First-principles data

Crystal; Symmetry; measured; Method; Volume [Å³/atom]
monoclinic AlInN₂; Cm; -; GGA-PBEsol; 12.8
Ba2ZrSnO6; Fm-3m; -; AM05; 14.4
monoclinic Ni₄SiGe₃; P2₁/m; -; GGA-PBEsol; 12.8
GeSi2N4; P21/m; -; PET-MAD-S 1.6+D3(BJ) (machine-learned potential); 10.9
hexagonal ZnMgSe₂; P6₃mc; -; GGA-PBE; 25.2
triclinic Sn₂Zn₃MgGe₂N₈; P1; -; PET-OMat-S (machine-learned potential); 12.9
CrAsSe4; P2/m; -; rev-vdW-DF2; 21.3
trigonal NiCo₂Fe₃; P3̄m1; -; GGA-PBE; 11.5
rock salt LuS; -; volume = 18.82 Å³/atom (diffraction); optB88-vdW; 19.4
rhombohedral Al₄Ti; R3̄m; -; GGA-PBE; 16.7
trigonal AlInSbAs; P3m1; -; r²SCAN+D3(BJ); 28.5
hexagonal Mn₄NbTi; P6₃mc; -; PET-OMat-S (machine-learned potential); 12.9
trigonal SnSi₂Ge; P3m1; -; PET-OMAD-S (machine-learned potential); 24.0
tetragonal SiO₂; I4₁/amd; SiO2 (P3221): volume = 12.57 Å³/atom (diffraction); BKS (force field); 8.2
tetragonal Co₂LaGe₂; I4/mmm; -; PET-OMat-S (machine-learned potential); 17.3
orthorhombic Ti₃ZrO₈; C222; -; MACE-MPA-0 (machine-learned potential); 12.6
monoclinic Al₄GeO₈; C2/m; -; rigid-ion Morse (force field); 9.6
orthorhombic Al₅InAs₆; Pmm2; -; GGA-PBEsol; 23.6
Li2TaNbO6; R3; -; WC; 10.6
monoclinic Al₂In₂P₃As; Cm; -; r²SCAN; 23.5
monoclinic Sn₂PbO₃; P2₁/m; -; PBE+D3(BJ); 18.4
orthorhombic In₃AlP₃As; Amm2; -; MACE-MPA-0 (machine-learned potential); 25.6
monoclinic PdLaKO₃; C2/m; volume = 15.97 Å³/atom (294 K, diffraction); MACE-MPA-0 (machine-learned potential); 16.8
La4AgAuCu2Se8; P2; -; GGA-PBEsol; 23.4